Task: estimate the GFN1-xTB (tight binding) result for Sn4Si3C [P3m1].
Answer: V/N 23.4 A^3/atom

Task: estimate the r2SCAN+D3(BJ) result for ordered HfAuIn0.25Ga0.75 [P-43m].
Answer: V/N 20.4 A^3/atom

Task: estimate the r2SCAN result for YSbSe [I4/mmm].
Answer: V/N 25.5 A^3/atom

In the lab, TiRhAs (Pnma) shows a volume of 14.88 Å³/atom (diffraction).
Task: estimate the HSE06 result for TiRhAs [F-43m].
Answer: V/N 16.5 A^3/atom

Q: What does vdW-DF3-opt2 give for ordered Zn0.25Cd0.25Hg0.5Te [P-42m]?
A: The V/N is 33.8 A^3/atom.

Task: estimate the HSE06 result for Hf2ZrTaSi2 [Fmm2].
Answer: V/N 18.0 A^3/atom

Task: estimate the BEEF-vdW result for MgZn2O3 [P-4m2].
Answer: V/N 12.5 A^3/atom

Task: estimate the HSEsol result for MnIrPtAu [Pmmm].
Answer: V/N 14.9 A^3/atom

Q: What does HISS give for In3GaSe4 [Cmcm]?
A: The V/N is 28.3 A^3/atom.

Task: estimate the r2SCAN result for Ti2N2Se [P-3m1].
Answer: V/N 12.8 A^3/atom

Task: estimate the PET-MAD-S 1.6 (machine-learned potential) result for Cd3Hg3Se2Te4 [Cm] (uniaxially strained by +1.2% along [010]).
Answer: V/N 33.4 A^3/atom

Task: estimate the r2SCAN result for SnGe2 [P-3m1] (+1% biaxial strain in the (0001) plane).
Answer: V/N 27.3 A^3/atom

Q: What does PBEsol give for InSe (indium monoselenide) [Pnnm] (remark: doubtful: it relaxed to a cell whose proportions differ from the given one's by over 8%)?
A: The V/N is 25.4 A^3/atom.

Q: What does r2SCAN give for InAl2As3 [Imm2] (at 4 GPa)?
A: The V/N is 23.3 A^3/atom.

Measurements on LiNb3O8 (P21/c) find a volume of 11.40 Å³/atom (diffraction).
Q: What does r2SCAN give for LiNb3O8 [Cm]?
A: The V/N is 13.3 A^3/atom.

Q: What does HSE06 give for Ti3Cu2 [I4/mmm]?
A: The V/N is 14.9 A^3/atom.

Q: What does r2SCAN give for Be8SeO7 [P3m1]?
A: The V/N is 8.0 A^3/atom.

Task: estimate the r2SCAN result for ordered In0.25Al0.75P0.5Sb0.5 [Cm] ((001)-plane biaxial strain: -2%).
Answer: V/N 25.2 A^3/atom

Q: What does PBEsol give for Zr4CoAg [P4/mmm]?
A: The V/N is 19.1 A^3/atom.

Task: estimate the PBEsol result for LaAg2Ga2 [I4/mmm].
Answer: V/N 20.4 A^3/atom

Q: What does optB88-vdW give for ordered Mg0.5Zn0.5O [P4/nmm] (3 GPa)?
A: The V/N is 9.7 A^3/atom.

Q: What does HSE06 give for PbV2O6 (lead metavanadate) [C2/m]?
A: The V/N is 16.5 A^3/atom.

In the lab, Al (Fm-3m) shows a volume of 16.60 Å³/atom (diffraction).
Q: What does EAM (force field) give for Al (aluminum) [P6/mmm]?
A: The V/N is 17.9 A^3/atom.

Task: estimate the PET-MAD-S 1.6 (machine-learned potential) result for Cd2AgZn [P4mm] (remark: doubtful: it relaxed to a cell whose proportions differ from the given one's by over 8%).
Answer: V/N 18.4 A^3/atom